Calculated properties

When Zr2NiSi3 (P6_3/mmc, #194) is calculated with HSE06 hybrid DFT, the volume is 15 Å³ per atom. We ran HISS on ordered Be2Hf0.25Ti0.75 (Fmmm, #69) and found that its calculated band gap is 0.0 eV. We ran HSE06+BSE on Sr3V2O8 (R-3m) (-1% biaxial strain in the (10-10) plane) and found that its binding energy of the lowest direct exciton is 1.943 eV, its energy of the lowest bright exciton is 4.038 eV and its refractive index at 589 nm with excitons is 2.013. We ran GGA-PBEsol on AuZnGa2 (Cmcm, #63) and found that its density of states within about 0.2 eV of the Fermi level is 0.258 states/eV per atom. When Ag3POSe3 (Cm) is calculated with DFT-LDA (remark: doubtful: it includes the strain energy of another functional's geometry), the formation energy is -0.3 eV per atom. When Au2CdGeS4 (Pmn2_1, #31) is calculated with PBE0, the reflectance at 589 nm is 19.63 %, the refractive index at 589 nm is 2.591, the refractive index at 193 nm is 2.518 and the extinction coefficient at 193 nm is 1.693. We ran PET-OMat-S (machine-learned potential) on Y5Cu4Al (P4/mmm, #123) and found that its volume is 21 Å³ per atom. We ran PET-OMat-S (machine-learned potential) on Ag3BiSe4 (I-42m, #121) and found that its elastic constant C44 is 13.83 GPa, its Poisson's ratio (Hill average) is 0.403, its longitudinal speed of sound in a polycrystal is 3.055 km/s, its transverse speed of sound in a polycrystal is 1.234 km/s and its elastic Debye temperature is 135.2 K. When Ta2Nb3Pt (Cmmm) is calculated with r2SCAN meta-GGA, the elastic Debye temperature is 285.6 K. When B11 TiAu (P4/nmm, #129) (+1.6% uniaxial strain along [001]) is calculated with vdW-DF, the volume is 18 Å³ per atom. When unstrained TiAu (Pm-3m) is measured, the volume is 17.23 Å³/atom (diffraction). We ran TPSS on TiNi3 (Pmmn, #59) (remark: doubtful: it includes the strain energy of another functional's geometry) and found that its energy relative to the P63/mmc structure is 55.02 meV/atom. When In5SnSb2AsTe (P1, #1) is calculated with HSE06 hybrid DFT (remark: doubtful: it includes the strain energy of another functional's geometry), the formation energy is -0.2 eV per atom.